Calculated properties

As measured, HfPt3 (P63/mmc) has a volume of 15.83 Å³/atom (diffraction). Within PBEsol, Cu3Au-type HfPt3 is found to have a cell volume per atom of 15.8 Å³ per atom.